PET-OMat-S+D3(BJ) (machine-learned potential) gives SnGeSSe3 (P3m1) (remark: without LO-TO splitting) a highest zone-center phonon frequency of 326 cm⁻¹.
r2SCAN gives gallium mononitride (GaN) (+2.25% shear strain between [11-20] and [1-100]) (remark: without LO-TO splitting) a highest zone-center phonon frequency of 697 cm⁻¹. In experiments on unstrained GaN (P63mc), the highest zone-centre phonon is 692 cm⁻¹ (300 K, inelastic x-ray scattering).
r2SCAN predicts that In3PTe2 (I4/mmm) (remark: doubtful: it relaxed to a cell whose proportions differ from the given one's by over 8%; without LO-TO splitting) has a highest zone-center phonon frequency of 294 cm⁻¹.
PET-OMAD-S (machine-learned potential) gives CrB-type YSi (Cmcm) (remark: without LO-TO splitting) a highest zone-center phonon frequency of 350 cm⁻¹.
PBEsol predicts that Pb3S3SeZn (R3m) (remark: without LO-TO splitting) has a highest zone-center phonon frequency of 243 cm⁻¹.
r2SCAN gives Ba2InO6P (Fm-3m) (remark: without LO-TO splitting) a highest zone-center phonon frequency of 742 cm⁻¹.
PBEsol predicts that Hf4C3N (Cmmm) (remark: without LO-TO splitting) has a highest zone-center phonon frequency of 700 cm⁻¹.
LDA predicts that Sn3MgO4 (Amm2) (remark: without LO-TO splitting) has a highest zone-center phonon frequency of 574 cm⁻¹.
HSE06 predicts that F6InNaRb2 (I4/m) (remark: without LO-TO splitting) has a highest zone-center phonon frequency of 507 cm⁻¹.
r2SCAN predicts that Al2CuGaLa (I4mm) (+3% biaxial strain in the (001) plane, other dimensions held) (remark: without LO-TO splitting) has a highest zone-center phonon frequency of 265 cm⁻¹.
r2SCAN predicts that GaIr2Y2 (Immm) (remark: without LO-TO splitting) has a highest zone-center phonon frequency of 229 cm⁻¹.
HSE06 gives ordered Ca2Ta0.5Nb0.5N3 (C2) (remark: without LO-TO splitting) a highest zone-center phonon frequency of 787 cm⁻¹.
r2SCAN predicts that Ba2YAu5S6 (C2/m) (on the lattice of Ba2YAg5S6) (remark: without LO-TO splitting) has a highest zone-center phonon frequency of 323 cm⁻¹.
rVV10 gives IrTa2Ti (Fm-3m) (remark: without LO-TO splitting) a highest zone-center phonon frequency of 262 cm⁻¹.
PET-OMat-S (machine-learned potential) gives CaSe3Zn2 (P3m1) (remark: without LO-TO splitting) a highest zone-center phonon frequency of 254 cm⁻¹.
r2SCAN predicts that Ga2AlP2Sb (P3m1) (remark: without LO-TO splitting) has a highest zone-center phonon frequency of 426 cm⁻¹.
HSE06 gives NbGa3 (I4/mmm) (+1.6% uniaxial strain along [001]) (remark: without LO-TO splitting) a highest zone-center phonon frequency of 251 cm⁻¹.
Stillinger-Weber (force field) gives ordered Hg0.25Zn0.75S (Cm) (at 0.5 GPa) (remark: without LO-TO splitting) a highest zone-center phonon frequency of 464 cm⁻¹.
PBEsol gives sodium yttrium tetrafluoride (NaYF4) (P4/mmm) (remark: without LO-TO splitting) a highest zone-center phonon frequency of 414 cm⁻¹.
rVV10 predicts that Ge3Sb2SeTe5 (R3m) (remark: without LO-TO splitting) has a highest zone-center phonon frequency of 184 cm⁻¹.
rVV10 gives Ge2PbSnTe6 (P312) (+1% biaxial strain in the (0001) plane) (remark: without LO-TO splitting) a highest zone-center phonon frequency of 245 cm⁻¹.
LDA predicts that KNaPRb (F-43m) (remark: without LO-TO splitting) has a highest zone-center phonon frequency of 165 cm⁻¹.
r2SCAN gives Ag4Al (Immm) (remark: without LO-TO splitting) a highest zone-center phonon frequency of 210 cm⁻¹.
PBEsol predicts that Be4CsP3 (P4/mmm) (remark: without LO-TO splitting) has a highest zone-center phonon frequency of 609 cm⁻¹.